Experimentally, ErSi (Cmcm) has a volume of 20.49 Å³/atom (diffraction). B3LYP predicts that ErSi (No. 63) has a volume per atom of 21.4 Å³/atom. Experimentally, SnO2 (P42/mnm) has a band gap of 3.7 eV (rutile). HSE06+D3 gives rutile SnO2 a theoretical minimum direct band gap of 3.13 eV. As measured, PbSO4 (Pnma) has a = 8.48 Å (synchrotron powder XRD, on the paper's own axes). revPBE+D3 predicts that anglesite (PbSO4) (remark: D3 may have made this false) has a lattice parameter along the a axis of 8.594 Å, a b of 5.473 Å and a lattice parameter c of 7.089 Å. Measurements on ScAg2 (I4/mmm) find a = 3.519, c = 8.992 Å (MoSi2 type). BEEF-vdW predicts that ScAg2 (No. 139) has a lattice parameter along the a axis of 3.594 Å and a lattice parameter c of 9.074 Å. Experimentally, HfNiSn (F-43m) has a volume of 18.76 Å³/atom (diffraction). rev-vdW-DF2 predicts that half-Heusler HfNiSn has a volume per atom of 18.7 Å³/atom. MS2 gives Rb5Li6B11O22 (No. 5) a lattice parameter along the a axis of 11.658 Å, a b of 7.096 Å, a lattice parameter c of 13.777 Å and a unit-cell angle β of 107.41 deg. When Cs2AgBiCl6 (Fm-3m) is measured, the C44 is 8.55 GPa (single crystal, 293 K, Brillouin light scattering). LAK gives Cs2AgBiCl6 double perovskite (Fm-3m) an elastic stiffness c33 of 49.5 GPa, an elastic stiffness c44 of 7.6 GPa and an elastic stiffness c66 of 7.6 GPa. In the lab, Sr2TiO4 (I4/mmm) shows a band gap of 3.52 eV (powder, 295 K, diffuse reflectance). r2SCAN0 predicts that Ruddlesden-Popper Sr2TiO4 has a theoretical band gap Eg of 4.66 eV.